Simulation summary

Ga<sub>2</sub>S<sub>2</sub>Te (I4<sub>1</sub>md, #109) (-1% biaxial strain parallel to (110)) was studied in EV93, where its calculated band gap equals 2.48 eV.
Pt<sub>2</sub>Pd<sub>2</sub>Co<sub>5</sub> (C2/m, #12) was studied in DFT (LDA), where its calculated band gap equals 0.00 eV.
Within evGW0@r2SCAN, chalcopyrite AISe (I-42d, #122) (uniaxial strain ∥ [001]: +2.4%) is found to have a calculated band gap of 0.72 eV. As measured, unstrained AgInSe2 (I-42d) has a band gap of 1.18 eV.
Within HSE06@PBE, monoclinic zirconium oxide (uniaxial strain ∥ [001]: -1.5%) is found to have a calculated band gap of 5.61 eV. Measurements on unstrained ZrO2 (P21/c) find a band gap of 5.5 eV.
Within hybrid DFT (HSE06), CsCl-type lead monoselenide (under an applied pressure of 2 GPa) is found to have a calculated band gap of 0.00 eV. Experimentally, PbSe (phase not stated) at ambient pressure has a band gap of 0.26 eV (300 K, thermal band gap).
In<sub>7</sub>P<sub>2</sub>As<sub>3</sub>Sb<sub>2</sub> (R3m, #160) (uniaxial strain ∥ [0001]: +0.5%) was studied in hybrid DFT (HSE06), where its calculated band gap equals 0.00 eV.
Sn<sub>2</sub>HfBr<sub>8</sub> (C2/m, #12) was studied in hybrid DFT (HSE06), where its calculated band gap equals 3.17 eV.
YSeCl (Pmmn) was studied in HSE06+D3, where its calculated band gap equals 3.27 eV.
Ba2ZnMoO6 (Fm-3m) was studied in DFT (LDA), where its calculated band gap equals 2.21 eV.
Within SG4, AgSbSe (Pnma, #62) (uniaxial strain ∥ [001]: +0.8%) is found to have a calculated band gap of 0.00 eV.
Sb₂SSeTe (C2/m) (-2% biaxial strain in the (100) plane) was studied in PBEsol+D3, where its calculated band gap equals 0.00 eV.
Ca2Se3 (P-1) was studied in hybrid DFT (HSE06), where its calculated band gap equals 1.73 eV.
Within WC, BaPdZn<sub>3</sub> (Pm-3m, #221) (under an applied pressure of 6 GPa) is found to have a calculated band gap of 0.00 eV.
Within HSE06+D3, LiTlO (Pmmn, #59) is found to have a calculated band gap of 1.20 eV.
Within rev-vdW-DF2, In<sub>3</sub>Se<sub>2</sub>S (P3m1, #156) (under an applied pressure of 6 GPa) is found to have a calculated band gap of 0.61 eV.
WReS<sub>2</sub>Te<sub>2</sub> (Cm, #8) (under an applied pressure of 6 GPa) was studied in BEEF-vdW, where its calculated band gap equals 0.00 eV.